DFT results

## CdAs2 (cadmium diarsenide) [I4_122, No. 98], uniaxial strain ε = -2.4% along [110]
r2SCAN meta-GGA results
mean ε_trans: 0.459 %

## Sr3Zn4 [Immm, No. 71]
DFT (PBEsol) results
ΔE_f: -0.18 eV atom⁻¹

## LaCoGa5 [P4/mmm, No. 123]
MACE-MPA-0 (machine-learned potential) results
mean atomic volume: 18.9 Å^3/atom

## MnFeCo6B4 [Amm2, No. 38]
HSE06 hybrid DFT results
DOS near E_F (about ±0.4 eV): 0.233 states/eV per atom
spin polarization near E_F: -14.62 %
largest atomic spin magnetic moment: 3.469 μB

## MgZn2WP4 [I-42m, No. 121]
DFT (PBEsol) results
ΔE_f: -0.06 eV atom⁻¹

## AlHCl [I4/mmm, No. 139]
PET-MAD-S 1.6 (machine-learned potential) results
mean atomic volume: 25.0 Å^3/atom

## PdNi3Ge2 [P4mm]
mBEEF results
DOS near E_F (about ±0.2 eV): 0.196 states/eV per atom

## Ca2PdCuAl4 [Amm2, No. 38]
PET-MAD-S 1.6 (machine-learned potential) results
min. optical phonon freq. at Γ (imag. as negative): 109.1 cm⁻¹

## Ba2MgCdAu4Zn4 [C2/m, No. 12]
HSE06 hybrid DFT results
calculated bandgap energy: 0.00 eV

## Rb2TeBr4I2 [I4/m, No. 87]
SCAN results
mean atomic volume: 38.4 Å^3/atom

## ZrMoN2 [P-6m2]
DFT (PBEsol) results
DOS near E_F (about ±0.2 eV): 0.542 states/eV per atom
⟨v_F⟩: 2.620 10⁵ m/s
shear modulus (VRH average): 136.2 GPa
Young's modulus (Voigt–Reuss–Hill average): 355.4 GPa
stiffness matrix element C11: 488.0 GPa
stiffness matrix element C12: 200.2 GPa

## hawleyite (cadmium sulfide), +3% equibiaxial strain in (111), other strain components zero
TASK results
calculated minimum direct band gap: 2.350 eV
lab value: unstrained CdS (sphalerite, F-43m): band gap 2.42 eV (298 K)

## RbVOBr3Cl [P1]
WC results
remark: doubtful: it includes the strain energy of another functional's geometry
ΔE_f: -1.49 eV atom⁻¹

## ordered Rb0.5K0.5Cl [R-3m, No. 166]
HSE12s results
calculated bandgap energy: 6.39 eV

## Cs5CuSbAs [R3m, No. 160]
HSE06 hybrid DFT results
calculated minimum direct band gap: 1.821 eV

## RhNi3Al4 [Im-3m, No. 229]
DFT-LDA results
remark: without LO-TO splitting
highest phonon wavenumber at q = 0 (without LO–TO splitting): 388 cm⁻¹

## Zr2N [I4_1/amd, No. 141]
HSEsol results
mean atomic volume: 15.9 Å^3/atom

## YIr [P6_3/mmc, No. 194]
optB88-vdW results
mean atomic volume: 22.9 Å^3/atom
lab value: YIr (Pm-3m): volume 19.65 Å³/atom (diffraction)

## Mg6Ir2Rh [P-3m1]
HSEsol results
DOS near E_F (about ±0.2 eV): 0.274 states/eV per atom

## In2GaP2As [C2, No. 5]
OFR2 results
remark: doubtful: it includes the strain energy of another functional's geometry
ΔE_f: -0.34 eV atom⁻¹

## Mg3CdSSeTe2 [Cm, No. 8]
HSEsol results
calculated minimum direct band gap: 2.272 eV

## TaTiW8 [P-1, No. 2]
LAK results
remark: doubtful: it includes the strain energy of another functional's geometry
formation energy referenced to the C2/m phases of TiW4 and TaW4: 1.291 meV per atom

## Pb3Si3Ge2 [Pmm2]
BEEF-vdW results
ΔE_f: 0.34 eV atom⁻¹

## Ta5Ni2 [I4/mmm, No. 139], constrained to the Ta5Pd2 lattice
DFT (PBEsol) results
calculated bandgap energy: 0.00 eV